DFT results

V2WFe [P4/mmm, No. 123]
functional: r2SCAN
reflectivity (450 nm): 57 %
reflectivity (550 nm): 60 %
reflectivity (633 nm): 61 %
reflectivity (650 nm): 61 %

Tl2Pb3Br8 [C2/m, No. 12]
functional: r2SCAN+rVV10
electron effective mass along [010]: 0.37 m₀
me* at 13° from [101]: 0.72 m₀
electron effective mass along a direction 22° from [001]: 0.95 m₀

rock-salt LaO [Fm-3m, No. 225]
functional: r2SCAN
modulus of elasticity in shear: 65.9 GPa
Young's modulus E: 170 GPa
Poisson coefficient: 0.29
volumetric mass density: 7.54 g cm⁻³
bulk modulus −V(∂P/∂V): 135 GPa
elastic anisotropy index Aᵁ: 0.53

ZnInAlF6 [Imma]
functional: r2SCAN
occupation n_3d per Zn atom: 10
Zn 3d-band center vs. VBM (occupied states): -3.44 eV
occupation n_5s per In atom: 1.9
In 5s-band center vs. VBM (occupied states): -0.82 eV
occupation n_5p per In atom: 0.4
In 5p-band center vs. VBM (occupied states): -3.10 eV

Sr2AcPaSb4 [P2/m, No. 10]
functional: r2SCAN+rVV10
EFG Vzz (Ac): 6.40 ×10²¹ V/m²
asymmetry parameter η of the Ac EFG tensor: 0.58

Y5Au4Ga [P4/mmm]
functional: r2SCAN
bulk modulus B: 88 GPa

Ti3GaC [P2/m, No. 10]
functional: r2SCAN
ε2 at 0.5 eV excluding the intraband (Drude) term: 41
ε2 at 0.75 eV excluding the intraband (Drude) term: 24
ε2 at 1 eV excluding the intraband (Drude) term: 22
ε2 at 1.25 eV excluding the intraband (Drude) term: 21
ε2 at 1.5 eV excluding the intraband (Drude) term: 21
ε2 at 2 eV excluding the intraband (Drude) term: 22

Zr2Pd2Sn [P4/mbm]
functional: r2SCAN
avg. Bader charge (Zr): 1.64 e
avg. Bader charge (Pd): -1.43 e
avg. Bader charge (Sn): -0.42 e

Y2ScMg8 [C2/m, No. 12]
functional: r2SCAN
bulk modulus B: 42 GPa

YbBi2O4 [P21/m, No. 11]
functional: HSE06
maximum absolute local magnetic moment on Yb (atomic-sphere integration): 0.81 Bohr magnetons

ZrGeF6 [P2/c]
functional: r2SCAN+rVV10
in-plane electron effective mass: 4.7 m₀
electron effective mass mn* (density of states): 7.7 m₀
electron effective density of states (Nc) at room temperature: 5.4e+20 cm⁻³
energy distance from the lowest conduction band to the next: 0.09 eV
hole effective mass mp*: 2.7 m₀
hole mass mh along the layers: 2.4 m₀

GeClF3 [P21]
functional: r2SCAN+rVV10
electron effective mass at 3° from the normal to the bc plane: 0.59 m₀
electron effective mass along [010]: 0.77 m₀
electron effective mass along a direction 3° from [001]: 0.91 m₀

NbCuGeSi [P4/nmm]
functional: r2SCAN
mean Nb Bader volume: 14.3 Å³
mean Cu Bader volume: 11.9 Å³
mean Ge Bader volume: 16.4 Å³
mean Si Bader volume: 15.7 Å³

CuMnSe2 [P-4m2]
functional: r2SCAN+SOC
magnetocrystalline anisotropy coefficient: -0.37 MJ/m³
magnetic anisotropy ΔE: -0.21 meV per magnetic atom
spin magnetization μ₀M: 0.52 T

LaNiSnSi [Cmcm]
functional: r2SCAN
stiffness matrix element C11: 141 GPa
stiffness matrix element C12: 60.3 GPa
stiffness matrix element C13: 51.5 GPa
stiffness matrix element C22: 143 GPa
stiffness matrix element C23: 70.5 GPa
stiffness matrix element C33: 176 GPa

Ba2InTeSe5 [Cmc21]
functional: r2SCAN+rVV10
unscreened plasma frequency: 1.76 eV
rms band velocity at the Fermi level: 7.35 ×10⁵ m/s
ρ·λ: 117 ×10⁻¹⁶ Ω m²
smallest principal plasma frequency: 0.05 eV
plasma frequency along the direction where it is highest: 3.04 eV
resistivity–mean free path product along the best axis: 39.0 ×10⁻¹⁶ Ω m²

AuGe3Te4 [Amm2]
functional: r2SCAN+rVV10
Au-5d N(EF) per eV per Au atom: 0.22
Ge-4s N(EF) per eV per Ge atom: 0.10
Ge-4p N(EF) per eV per Ge atom: 0.13
Te-5s N(EF) per eV per Te atom: 0.017
Te-5p N(EF) per eV per Te atom: 0.36

LuMo6S8 [R-3, No. 148]
functional: r2SCAN
nearest-neighbour Mo–S distance: 2.41 Å
nearest-neighbour Lu–S distance: 2.64 Å

Cr3Nb5Se20 [Pm, No. 6]
functional: r2SCAN+rVV10
stiffness matrix element C44: 25.5 GPa
stiffness matrix element C55: 18.3 GPa
stiffness matrix element C66: 26.2 GPa
stiffness matrix element C15: 8.5 GPa
stiffness matrix element C25: 2.3 GPa
stiffness matrix element C35: 9.3 GPa

NbRuRhSn [I-4m2, No. 119]
functional: r2SCAN
mean Nb Bader volume: 13.2 Å³
mean Ru Bader volume: 17.6 Å³
mean Rh Bader volume: 17.3 Å³
mean Sn Bader volume: 16.2 Å³

MgAl2O4 [R3m, No. 160]
functional: r2SCAN
bandgap pressure coefficient αP: 45.2 meV/GPa
calculated slope of Eg versus the natural logarithm of volume: -9.03 eV
calculated volume deformation potential of the minimum direct band gap: -8.99 eV
bulk modulus −V(∂P/∂V): 200 GPa
measured: MgAl2O4 (Fd-3m): bulk modulus = 197.4 GPa (293 K, resonant sphere technique)

Ni9IrGa2 [P4/mmm, No. 123]
functional: r2SCAN
L* (CIELAB colour): 86
a* value: 0.00
b* (CIELAB color): 3
C*ab: 3

Cs2KNiBr6 [P-3m1, No. 164]
functional: r2SCAN+U+rVV10
saturation magnetization: 0.032 T
degree of spin polarisation at the Fermi energy: 100 %

Heusler Ru2FeSi
functional: r2SCAN
unscreened intraband plasma energy: 4.64 eV
lowest-energy plasmon: 20.49 eV
solar absorptance at zero transmittance: 46 %
daylight transmission at 10 nm thickness: 16 %
avg. Im ε_inter for λ from 800 to 2500 nm: 16